{"formula": "hexagonal lanthana", "xc": "HSE06@PBE", "theoretical minimum direct band gap [eV]": 5.826, "expt.": "La2O3 (C-form, Ia-3): optical gap 5.6 eV (film, onset of strong absorption, UV absorption edge)"}
{"formula": "rhombohedral ordered InP₀.₅As₀.₂₅Sb₀.₂₅", "sg": "R3m, rhombohedral", "case": "Sn replacing In (next to 3 P and 1 Sb), 25% Sn-doped", "xc": "GGA-PBE", "theoretical ε(lowest unoccupied) − ε(highest occupied) [eV]": 0.000}
{"formula": "tetragonal LAO (LaAlO₃)", "sg": "I4/mcm, tetragonal", "case": "neutral Al monovacancy, periodic cell with 40 atoms", "xc": "r²SCAN", "theoretical largest eigenvalue gap in the neighborhood of the Fermi level [eV]": 3.950, "theoretical ε(lowest unoccupied) − ε(highest occupied) [eV]": 0.000, "expt.": "undoped LaAlO3 (phase not stated): band gap 5.8 eV"}
{"formula": "trigonal TaTi₅C₄Si₂", "sg": "P3m1, trigonal", "xc": "r²SCAN", "density of states N(E) averaged over approximately EF ± 0.4 eV [states/eV per atom]": 0.291}
{"formula": "β-silicon nitride", "sg": "P6₃/m, hexagonal", "case": "(0001)-oriented surface, t_film = 5.8 Å", "xc": "PBE0@PBE", "theoretical minimum direct band gap [eV]": 4.484, "expt.": "bulk Si3N4 (γ, spinel, Fd-3m): band gap 5.05 eV (direct)"}
{"formula": "Ge3Si3N8", "sg": "R3", "case": "Al substituting for Si, 1 in 6", "xc": "MACE-MPA-0 (machine-learned potential)", "substitutional energy [eV]": 0.24}
{"formula": "β-tin", "case": "(100)-oriented surface, t_film = 11.9 Å", "xc": "GGA-PBE", "density of states N(E) averaged over approximately EF ± 0.4 eV [states/eV per atom]": 0.551}
{"formula": "cubic boron antimonide (BSb)", "sg": "F4̄3m, cubic", "case": "(110)-oriented surface, t_film = 5.5 Å", "xc": "HSE03", "theoretical bandgap [eV]": 0.00}
{"formula": "cubic lanthanum hexaboride (LaB₆)", "sg": "Pm3̄m, cubic", "case": "Sr replacing La, 1 out of 4", "xc": "r²SCAN", "unit cell dimension a [Å]": 4.159, "average distance from the dopant site to its 24 nearest neighbors [Å]": 3.059, "relative change in mean atomic volume [%]": 0.436}
{"formula": "tetragonal Ca₂TiGeN₄", "sg": "I4̄, tetragonal", "xc": "LDA", "mean atomic volume [Å^3/atom]": 13.3}
{"formula": "hexagonal Nb₃CN₂", "sg": "P6̄m2, hexagonal", "case": "W replacing Nb (next to 3 C and 3 N), 1 out of 12", "xc": "GGA-PBEsol", "density of states N(E) averaged over approximately EF ± 0.4 eV [states/eV per atom]": 0.340}
{"formula": "hexagonal zinc(II) selenide", "case": "Sb replacing Se, +2% biaxial strain in the (0001) plane, 1/18 doping", "xc": "HSE06", "theoretical largest eigenvalue gap in the neighborhood of the Fermi level [eV]": 1.305, "theoretical ε(lowest unoccupied) − ε(highest occupied) [eV]": 0.330, "largest atomic spin magnetic moment [Bohr magnetons]": 0.242, "expt.": "undoped ZnSe (wurtzite, P63mc): band gap 2.8 eV (300 K, direct)"}
{"formula": "rhombohedral Ga₂ScInO₆", "sg": "R3, rhombohedral", "xc": "revPBE", "remark": "doubtful: it includes the strain energy of another functional's geometry", "enthalpy of formation [eV per atom]": -1.98}
{"formula": "rhombohedral ordered AlP₀.₄As₀.₆", "sg": "R3m, rhombohedral", "case": "(112̄0)-oriented surface, t_film = 8.0 Å", "xc": "HSEsol", "theoretical minimum direct band gap [eV]": 2.147}
{"formula": "cubic iron (Fe)", "sg": "Fm3̄m, cubic", "xc": "GGA-PBE", "remark": "doubtful", "mean atomic volume [Å^3/atom]": 10.4, "expt.": "Fe (Im-3m): volume 11.78 Å³/atom (298 K, diffraction)"}
{"formula": "SiSn", "sg": "Cm", "xc": "GGA-PBEsol", "mean atomic volume [Å^3/atom]": 26.6}